{"formula": "MnFeNi2", "sg": "P4/mmm", "xc": "GGA-PBE", "atomic volume [Å^3/atom]": 11}
{"formula": "LiPtIn2", "sg": "Fm-3m", "xc": "SCAN", "atomic volume [Å^3/atom]": 17}
{"formula": "rock-salt CZr", "sg": "Fm-3m", "case": "uniaxial strain ∥ [001]: +1.5%", "xc": "RPBE", "atomic volume [Å^3/atom]": 13, "experiment": "unstrained CZr (Fm-3m): volume = 12.98 Å³/atom (298 K, diffraction)"}
{"formula": "cubic O3SrTi", "sg": "Pm-3m", "case": "(001) plane strained biaxially by -0.8%", "xc": "PET-OMat-S (machine-learned potential)", "atomic volume [Å^3/atom]": 12, "experiment": "unstrained O3SrTi (Pm-3m): volume = 11.91 Å³/atom (diffraction)"}